Simulation summary

CuBiO$_{3}$, (100) film, approximately 10 Å thick, indexed in the ordered unit cell, with As on the outermost Bi sites | HSE12 (remark: doubtful: this k-mesh is coarse for a metal) | ionisation energy 6.84 eV
okayamalite (Ca$_{2}$B$_{2}$SiO$_{7}$), Ca-site Bi, 1/8 substitution | HSE06 | a-axis lattice constant 7.114 Å | c 4.897 Å | average distance from the impurity site to the 8 nearest atoms 2.582 Å | relative change in volume per atom 2.181 %
Sn$_{2}$OFBr(110) surface (Cmme), 7.7-Å-thick slab | PBEsol | conduction band minimum below the vacuum level 3.42 eV
Ni$_{5}$InSe (P4/mmm), Se-site S, 1/4 substitution | PBEsol | electronic density of states near the Fermi level (within about 0.4 eV) 0.590 states/eV per atom
SrCoSeO$_{6}$(11$\bar{2}$0) surface (P312), 4.9-Å-thick slab | HSE06 | calculated band gap E$_{g}$ 2.80 eV
Pt$_{2}$CoNi$_{4}$Al$_{7}$ (Pm) | PBEsol+DMFT | maximum long-time d-shell magnetic moment in the paramagnetic phase 0.337 μ_B | largest instantaneous d-electron local moment 1.344 μ_B | quasiparticle mass renormalization 1.285
ordered SnGe$_{0.5}$Si$_{1.5}$N$_{4}$ (C2/m), Si-site Sb (6-fold site), 1/6 substitution | PBEsol+D3 (remark: doubtful: it includes the strain energy of another functional's geometry) | substitution energy 4.44 eV
BaMnPtO$_{6}$(11$\bar{2}$0) surface (P312), 7.7-Å-thick slab | r²SCAN | average nearest-neighbor distance 1.903 Å | distance between the top and bottom atomic planes of the slab 7.306 Å | shortest nearest-neighbor distance 1.611 Å
LaRh$_{3}$B$_{2}$ (P6/mmm) | BEEF-vdW | cell volume per atom 14.0 Å3/atom; vs measured: volume 13.63 Å³/atom (diffraction)
AuCuSi(110) surface (F$\bar{4}$3m), 10.1-Å-thick slab | PBEsol | specific surface energy 1.06 J/m2
Te3As4 (R-3m), neutral Te vacancy (6-fold site), 49-atom cell | rVV10 | electronic density of states near the Fermi level (within about 0.4 eV) 0.349 states/eV per atom
NaLuSe$_{2}$(11$\bar{2}$0) surface (R$\bar{3}$m), 8.0-Å-thick slab | HSE06 | ionisation energy 5.57 eV
Pb3SeSTe (C2/c, No. 15) | LDA (remark: doubtful: it includes the strain energy of another functional's geometry) | energy of mixing ΔE$_{mix}$ (reference states: Pb$_{3}$S$_{2}$Te and Pb$_{3}$Se$_{2}$Te, both in space group Immm) 2.214 meV per atom
cotunnite lead chloride (Pnma) | HSE06 | ΔH$_{f}$ -1.20 eV atom⁻¹; vs measured: formation enthalpy -359.1 kJ/mol, or -1.241 eV/atom (C23, 298 K)
Ag$_{8}$Ga(100) surface (I4/mmm), 8.5-Å-thick slab | SG4 | electronic density of states near the Fermi level (within about 0.2 eV) 0.342 states/eV per atom
Co$_{4}$Si$_{5}$ (P2$_{1}$/m) | PBEsol | electronic density of states near the Fermi level (within about 0.4 eV) 0.404 states/eV per atom